Calculated properties

Crystal  Symmetry  Case  Method  Remark  Result  experiment
chromium iridium molybdenum oxide CrIr$_{2}$MoO$_{10}$  P1  -  DFT (r2SCAN)  -  volume 10.7 Å³ per atom  -
intermetallic Y$_{4}$Mn$_{3}$Ga$_{4}$Al  R3m  -  DFT (r2SCAN)  -  calculated band gap 0.00 eV  -
lithium manganese aluminum oxide Li$_{3}$MnAl$_{3}$O$_{7}$  P2$_{1}$  -  r2SCAN+U  -  bulk modulus 99 GPa  -
magnesium scandium aluminum selenide MgScAlSe$_{4}$  Imma  -  DFT (r2SCAN)  -  density 4.20 g/cm³; energy above competing phases 43 meV/atom; cohesive energy 4.24 eV/atom  -
FFeO$_{3}$Ti  P2$_{1}$  -  r2SCAN+U  -  largest atomic moment 3.92 μB; lead of parallel spins over the best other order -85 meV per magnetic atom  -
Ni$_{2}$SiTe$_{4}$  Pm  -  r2SCAN+rVV10  -  largest atomic moment 0.21 μB; magnetisation 0.00 T; size of the spin polarisation at Fermi level 0.00 %  -
intermetallic Ru$_{2}$FeSn  Fm-3m  -  DFT (r2SCAN)  -  density 10.58 g/cm³; energy above competing phases -41 meV/atom; cohesive energy 5.23 eV/atom; states at Fermi level 0.47 per eV per atom  -
nickel tin oxide NiSnO$_{3}$  R3c  -  r2SCAN+U  -  largest altermagnetic splitting 0.19 eV; mean altermagnetic splitting 0.032 eV; lead of the best altermagnetic order over the best other 5.3 meV per magnetic atom  -
Mg3Hf5B8  P-6m2  plane: (0 0 1), along: 1 0 0  DFT (r2SCAN)  -  ideal shear strength of the (001) planes along a 2.5 GPa; shear strain at the peak stress 5 %  -
titanium technetium oxide Ti$_{2}$TcO$_{6}$  P2$_{1}$/c  -  DFT (r2SCAN)  -  shear modulus 98 GPa; Young's modulus 258 GPa  -
copper titanium oxide Cu$_{2}$TiO$_{4}$  P-1  -  DFT (r2SCAN)  -  calculated least direct gap 0.81 eV  -
O$_{8}$P$_{2}$Zn$_{3}$  P-1  -  DFT (r2SCAN)  -  volume 11.1 Å³ per atom  O8P2Zn3 (C2/c): volume 12.80 Å³/atom (diffraction)
Li2Cu2O3  P2/m  -  DFT (r2SCAN)  -  volume 9.7 Å³ per atom  -
intermetallic Sc$_{3}$PtZn$_{2}$  P-3m1  (10-10) facet  DFT (r2SCAN)  -  work function 3.73 eV  -
nickel boride NiB$_{7}$  C2/m  -  the learned potential PET-OMATPES, at its own relaxed structure and not DFT's  -  volume in a learned potential, at its own relaxed structure 7.89 Å³ per atom; formation energy in a learned potential, at its own relaxed structures 0.067 eV per atom; energy above rivals in a learned potential, at its own relaxed structures 129 meV per atom  -
scandium boride ScB  P-6m2  -  DFT (r2SCAN)  the magnetic order is undecided  largest atomic moment 0.46 μB; magnetisation 0.14 T; size of the spin polarisation at Fermi level 8 %; lead of parallel spins over the best other order 1 meV per magnetic atom  -
B$_{2}$Be$_{2}$H$_{4}$O$_{10}$Y$_{2}$  P2$_{1}$  -  DFT (r2SCAN)  -  shear modulus 90 GPa; Young's modulus 226 GPa  -
intermetallic TiFeRhSn  F-43m  -  DFT (r2SCAN)  -  largest atomic moment 2.20 μB; magnetisation 0.00 T; size of the spin polarisation at Fermi level 0.00 %; lead of parallel spins over the best other order -129 meV per magnetic atom  -
titanium aluminum carbide Ti$_{2}$Al$_{4}$C$_{5}$  R-3m  -  r2SCAN+DMFT at 600 K with a fixed double counting  -  magnetic ions' share of the states at the poorer edge of the gap by DMFT, taken as 0 if there is no gap or a wide band sets it 0.00 %  -
HgZn3Se3S  Cm  light: lamp, lifetime: 1, gap: HSE06, bands: semilocal  a photovoltaic cell's simulation (drift-diffusion, with HSE06's gap and AMSET on r2SCAN's bands)  -  cell efficiency under the lamp 30.1 %; open-circuit voltage under the lamp 0.85 V; short-circuit current per watt under the lamp 453 mA/W; fill factor under the lamp 78 %  -
intermetallic Mn$_{2}$Co$_{3}$Al  P6$_{3}$/mmc  -  DFT (r2SCAN)  -  bulk modulus 144 GPa  -
Ag2ScCl7  C2/c  -  r2SCAN+rVV10  -  formation energy -1.33 eV per atom  -
nickel niobium nitride NiNb$_{2}$N$_{3}$  P6$_{3}$/mcm  -  DFT (r2SCAN)  -  formation energy -0.85 eV per atom  -
MnTc3O8  C2/m  (023) surface  DFT (r2SCAN)  -  surface energy 1.53 J/m²  -